Computed values

Compound	Space group	Case	Functional	Remark	Result	experimental value
Bi2Se3	Pnma	at 1.5 GPa	r2SCAN+rVV10	-	electron effective mass 0.32 m_e	Bi2Se3 (R-3m) at ambient pressure: electron mass 0.16 m_e (density-of-states, from transport, extrapolated to band edge)
ordered ZnS0.25Se0.5Te0.25	Pmm2	-	MACE-MPA-0 (machine-learned potential)	-	cell volume per atom 24.3 Å^3/atom	-
RbLiSe	F-43m	-	SevenNet-l3i5 (machine-learned potential)	-	lowest zone-centre optic mode frequency (negative when imaginary) 102.7 cm^-1	-
NaC8	Fddd	-	PET-OMAD-S (machine-learned potential)	-	isotropic shear modulus μ (Hill approximation) 90.18 GPa; aggregate Young's modulus Y (VRH) 218.0 GPa; Hill-averaged Poisson ratio 0.209; speed of sound (longitudinal, polycrystalline) 10.91 km/s; transverse wave speed cT in a polycrystalline solid 6.618 km/s; Debye characteristic temperature from elastic data 989.0 K	-
gallium selenide	-	2D slab	PBE	-	average nearest-neighbor distance 2.479 Å; height difference Δz between the highest and lowest atoms 5.312 Å; length of lattice vector a 3.848 Å; b-axis lattice constant 22.47 Å; ⟨d⟩ from the Se site to its 3 NNs 2.509 Å	-
scheelite-type KO4I	-	-	PW91	-	electron effective mass 0.75 m_e	-
cobalt phosphorus trisulfide	C2/m	-	rVV10	-	formation energy -0.34 eV atom⁻¹	-
ThCr2Si2-type LaCo2P2	I4/mmm	-	PBEsol	-	length of lattice vector a 3.676 Å; cell length c 11.38 Å; ρ 6.888 g/cm³; average nearest-neighbor distance 2.366 Å; shortest center-to-vertex distance in the P coordination polyhedron 2.187 Å; longest center-to-vertex distance in the P coordination polyhedron 2.187 Å	a = 3.814, c = 11.041 Å (tetragonal layered ThCr2Si2-type, powder, diffraction)
Y4Co7Ge6	Im-3m	-	PBE	-	cell volume per atom 15.8 Å^3/atom	-
Al2ScLaO6	I-42m	-	PBE	doubtful: it includes the strain energy of another functional's geometry	formation energy -3.13 eV atom⁻¹	-
sulfur	P3121	biaxial ε∥ = +0.8%, (11-20) plane	PBE+D3(BJ)	-	strain-induced change in total energy 0.616 meV/atom; mean in-plane stress (negative in compression) 0.557 GPa	-
GaAl2Sc3N6	R3	-	PBE	-	formation energy -1.27 eV atom⁻¹	-